RbMnCl3 [P6_3/mmc, no. 194] by r2SCAN+U → calculated direct band gap 4.54 eV
Zr6RuTe2 [P-62m, no. 189] by PBE → magnetic moment per atom 0.00 μ_B/atom
GdCo3B2 [P6/mmm, no. 191] by r2SCAN → abs((N_↑ − N_↓)/(N_↑ + N_↓)) at EF 4 %
Ba2CeSnO6 [I4/m, no. 87] by r2SCAN → magnetic moment per atom 0.00 μ_B/atom
CrVO4 [Cc, no. 9] by r2SCAN+U+rVV10 → mass per unit volume 4.67 g cm⁻³, energy relative to the most stable decomposition products 23 meV per atom
V3Co2Si [Fd-3m] by r2SCAN (remark: the magnetic order is undecided) → magnetic moment per atom 0.67 μ_B/atom
Li2SnS3 [C2/m, no. 12] by HSE06 → calculated direct band gap 2.53 eV [measured: Li2SnS3 (monoclinic, C2/c): band gap 2.38 eV]
Tl3Y2Br9 [P-3m1, no. 164] by HSE06 → calculated Eg 4.32 eV
Tl3VO4 [Imm2, no. 44] by r2SCAN+rVV10 → volume per atom 18.9 Å³ per atom
Mn3Al8O18 [R-3, no. 148] by r2SCAN+U (remark: the magnetic order is undecided) → magnetic moment per atom 0.10 μ_B/atom
Li2CuF5 [C2/c] by r2SCAN → magnetic moment per atom 0.00 μ_B/atom
beta-NiO(OH) [C2/m] by r2SCAN+rVV10 → enthalpy of formation -1.09 eV atom⁻¹ [measured: NiO(OH) (phase not stated): formation enthalpy -391.2 kJ/mol, or -1.014 eV/atom (298 K)]
TlInCr2O8 [C2/m] by r2SCAN → mass per unit volume 4.63 g cm⁻³, energy relative to the most stable decomposition products -46 meV per atom, cohesion energy 4.60 eV atom⁻¹
Na3La3Mo20S46 [Pm, no. 6] by r2SCAN+rVV10 → enthalpy of formation -1.14 eV atom⁻¹
Li2MgHfS4 [I-4m2, no. 119] by r2SCAN → enthalpy of formation -1.67 eV atom⁻¹
LaTeBr [P4/nmm, no. 129] by QSGW with the vertex → quasiparticle band gap from QSGW including vertex corrections 1.57 eV, minimum direct band gap from QSGW with vertex corrections 1.57 eV
stibiotantalite (TaSbO4) by DD-r2SCANH with spin-orbit coupling → Eg^dir − Eg (DD-r2SCANH) 0.00 eV
PdSe2Br6 [P-1, no. 2] by optB86b-vdW → magnetic moment per atom 0.00 μ_B/atom
MnTiBr5 [P-1, no. 2] by r2SCAN+U+rVV10 → largest atom-resolved magnetic moment 4.53 μ_B, μ0M 0.00 T, energy change from FM to the most stable non-FM ordering -2 meV per magnetic atom
Ba2BeH6 [I-42m, no. 121] by HSE06 → calculated direct band gap 4.05 eV
Eu2I3Br [P2_1/m, no. 11] by r2SCAN+rVV10 → magnetic moment per atom 2.33 μ_B/atom
Sr2MnRuO6 [I4/m] by r2SCAN → maximum spin polarization of the current over all directions 0.0 %, largest altermagnetic band splitting 0.00 eV, average altermagnetic (AM) splitting of opposite-spin bands 0.000 eV
MgSiF6 [R-3] by r2SCAN → calculated direct band gap 8.96 eV
GaAlB2S6 [P1, no. 1] by a learned potential, on a structure that the potential relaxed and DFT didn't → V_MLIP (MLIP-relaxed geometry, not DFT-relaxed) 19.55 Å³ per atom, MLFF formation energy E_form of the MLFF-optimised structure without DFT re-optimisation -0.721 eV atom⁻¹, machine-learned force field energy above the hull of competing phases (MLFF-optimised geometry, not optimised by DFT) 85 meV per atom
CaMnGe [Amm2] by r2SCAN → calculated Eg 0.14 eV
SrAu2O4 [I4_1/a, no. 88] by HSE06 → calculated direct band gap 3.30 eV
half-Heusler ZrPdSn by r2SCAN+rVV10 → volume per atom 21.2 Å³ per atom [measured: volume 21.05 Å³/atom (diffraction)]
CsGaS2-mC16 by DD-RSH-CAM with spin-orbit coupling → calculated Eg 5.59 eV
BaPbI4 [R-3m, no. 166] by vdW-DF-cx → magnetic moment per atom 0.00 μ_B/atom
Cs2CuBeF6 [P2_1/m, no. 11] by r2SCAN → mass per unit volume 3.58 g cm⁻³, energy relative to the most stable decomposition products 76 meV per atom, cohesion energy 4.23 eV atom⁻¹
BaCoWO6 [P312, no. 149], double counting: fixed, kelvin: 600 by PBEsol+DMFT at 600 K with a fixed double counting, paramagnetic → maximum persistent local moment μ_loc (one Cartesian component, paramagnetic DMFT) 1.0 μ_B, largest DMFT instantaneous local moment m_inst along the spin quantisation axis 1.55 μ_B
ThTiCl8 [C2, no. 5] by HSE06 → calculated direct band gap 3.55 eV